Crystal	Space group	Case	measured	Theory	Remark	Result
CrB-type calcium monosilicide	-	-	a = 4.59, b = 10.795, c = 3.91 Å (diffraction, on the paper's own axes), density = 2.39 g/cm³	GGA-PBEsol	-	lattice constant a 4.481 Å; lattice constant b 10.65 Å; lattice constant c 3.866 Å; density 2.453 g/cm³; mean distance to the nearest neighbour 2.742 Å
Ti₃Nb₃Al₂C₄	No. 164	-	-	r²SCAN	-	lattice constant a 3.097 Å; lattice constant c 18.91 Å; density 5.543 g/cm³; mean distance to the nearest neighbour 2.268 Å; shortest distance from Al to its first shell of neighbours 2.884 Å; longest distance from Al to its first shell of neighbours 3.097 Å
MgPtTiO₄	No. 74	uniaxially strained by -1% along [001]	-	GGA-PBEsol	-	lattice constant a 5.722 Å; lattice constant b 5.930 Å; lattice constant c 9.750 Å; density 6.652 g/cm³; mean distance to the nearest neighbour 1.990 Å; shortest distance from Mg to its first shell of neighbours 1.995 Å
NbMoO₅	No. 38	(001) in-plane biaxial strain of +1.2%	-	GGA-PBEsol	-	lattice constant a 3.840 Å; lattice constant b 3.877 Å; lattice constant c 12.74 Å; density 4.708 g/cm³; mean distance to the nearest neighbour 1.912 Å; shortest distance from Nb to its first shell of neighbours 1.830 Å
YCd₄PO₄	No. 123	-	-	GGA-PBE	-	lattice constant a 4.658 Å; lattice constant c 7.803 Å; density 6.215 g/cm³; mean distance to the nearest neighbour 2.344 Å
VSn₃S₆Se₂	No. 10	(001) in-plane biaxial strain of -0.8%	-	PBE+D3(BJ)	-	lattice constant a 6.342 Å; lattice constant b 3.552 Å; lattice constant c 11.64 Å; density 4.798 g/cm³; mean distance to the nearest neighbour 2.516 Å; shortest distance from V to its first shell of neighbours 2.417 Å
Sr₂HfTiO₆	No. 123	-	-	GGA-PBE	-	lattice constant a 4.059 Å; lattice constant c 8.049 Å; density 6.230 g/cm³; mean distance to the nearest neighbour 2.153 Å
Ag₂Se (disilver selenide)	No. 139	(001) in-plane biaxial strain of +0.5%	unstrained Ag2Se (orthorhombic, P212121): density = 8.2 g/cm³	GGA-PBE	-	lattice constant a 4.583 Å; lattice constant c 6.369 Å; density 7.318 g/cm³; mean distance to the nearest neighbour 2.790 Å; shortest distance from Ag to its first shell of neighbours 2.790 Å; longest distance from Ag to its first shell of neighbours 2.790 Å
Mo₃IrCuAl₃	No. 156	(0001) in-plane biaxial strain of -2%	-	GGA-PBEsol	-	lattice constant a 4.160 Å; lattice constant c 8.025 Å; density 8.625 g/cm³; mean distance to the nearest neighbour 2.537 Å; shortest distance from Al to its first shell of neighbours 2.512 Å; longest distance from Al to its first shell of neighbours 3.107 Å
Ti3Co3Ge2Si	P-6	+1% biaxial strain in the (0001) plane	-	GGA-PBEsol	-	lattice constant a 6.093 Å; lattice constant c 3.688 Å; density 6.914 g/cm³; mean distance to the nearest neighbour 2.406 Å; shortest distance from Si to its first shell of neighbours 2.306 Å; longest distance from Si to its first shell of neighbours 2.558 Å
MnBi₂Te₄	No. 166	-	a = 4.324, c = 40.888 Å (295 K, X-ray powder diffraction)	rev-vdW-DF2	-	lattice constant a 4.317 Å; lattice constant c 41.09 Å; density 7.386 g/cm³; mean distance to the nearest neighbour 2.995 Å
Sr₂TiNbO₆	No. 123	(110) in-plane biaxial strain of -0.8%	-	GGA-PBEsol	-	lattice constant a 5.582 Å; lattice constant c 3.936 Å; density 5.579 g/cm³; mean distance to the nearest neighbour 2.128 Å; shortest distance from Sr to its first shell of neighbours 2.778 Å; longest distance from Sr to its first shell of neighbours 2.796 Å
InGaAl₂N₄	No. 6	(010) in-plane biaxial strain of +2.25%	-	GGA-PBEsol	-	lattice constant a 5.371 Å; lattice constant b 3.175 Å; lattice constant c 5.742 Å; density 4.995 g/cm³; mean distance to the nearest neighbour 1.948 Å; shortest distance from N to its first shell of neighbours 1.888 Å
MgNiFe₄O₈	No. 160	(0001) in-plane biaxial strain of -2.4%	-	r²SCAN	not the ground state	lattice constant a 5.828 Å; lattice constant c 14.82 Å; density 4.963 g/cm³; mean distance to the nearest neighbour 1.937 Å; shortest distance from O to its first shell of neighbours 1.891 Å; longest distance from O to its first shell of neighbours 2.063 Å
ScGaO₃	No. 155	(0001) in-plane biaxial strain of -2.4%	-	GGA-PBE	-	lattice constant a 5.076 Å; lattice constant c 14.38 Å; density 5.051 g/cm³; mean distance to the nearest neighbour 1.987 Å; shortest distance from O to its first shell of neighbours 1.958 Å; longest distance from O to its first shell of neighbours 2.195 Å
Sc₂In	No. 194	-	a = 5.05, c = 6.3 Å (powder)	GGA-PBE	-	lattice constant a 5.055 Å; lattice constant c 6.287 Å; density 4.888 g/cm³; mean distance to the nearest neighbour 2.993 Å
Sc2FeO3S	P-6m2	no spin	-	GGA-PBEsol	-	lattice constant a 3.248 Å; lattice constant c 10.35 Å; density 3.964 g/cm³; mean distance to the nearest neighbour 2.052 Å
MnFeP₂S₆	No. 5	uniaxially strained by +2.25% along [010]	-	rev-vdW-DF2	-	lattice constant a 5.857 Å; lattice constant b 10.45 Å; lattice constant c 6.556 Å; density 3.153 g/cm³; mean distance to the nearest neighbour 2.140 Å; shortest distance from S to its first shell of neighbours 2.048 Å
Ba₂SnTiO₆	No. 123	under 4 GPa	-	r²SCAN	-	lattice constant a 4.043 Å; lattice constant c 8.055 Å; density 6.774 g/cm³; mean distance to the nearest neighbour 2.157 Å; shortest distance from Sn to its first shell of neighbours 2.022 Å; longest distance from Sn to its first shell of neighbours 2.084 Å
La5Sn3	P63/mcm	-	-	GGA-PBEsol	-	lattice constant a 9.433 Å; lattice constant c 6.811 Å; density 6.649 g/cm³; mean distance to the nearest neighbour 3.267 Å; shortest distance from Sn to its first shell of neighbours 3.232 Å; longest distance from Sn to its first shell of neighbours 3.977 Å
TaVS₅	No. 25	under 3 GPa	-	LDA	-	lattice constant a 4.528 Å; lattice constant b 8.052 Å; lattice constant c 7.410 Å; density 4.821 g/cm³; mean distance to the nearest neighbour 2.261 Å; shortest distance from V to its first shell of neighbours 2.129 Å
Ti₂GaAl	No. 123	uniaxially strained by +1.5% along [110]	-	GGA-PBE	-	lattice constant a 2.837 Å; lattice constant c 7.984 Å; density 4.973 g/cm³; mean distance to the nearest neighbour 2.804 Å; shortest distance from Ti to its first shell of neighbours 2.793 Å; longest distance from Ti to its first shell of neighbours 2.867 Å
SnGe7SSe7	Pm	-	-	rVV10	-	lattice constant a 4.515 Å; lattice constant b 3.955 Å; lattice constant c 22.58 Å; density 4.992 g/cm³; mean distance to the nearest neighbour 2.607 Å; β of the conventional cell 90.47 °
Mg₂VCr₂O₈	No. 64	-	-	PBE+U	-	lattice constant a 5.918 Å; lattice constant b 11.80 Å; lattice constant c 8.351 Å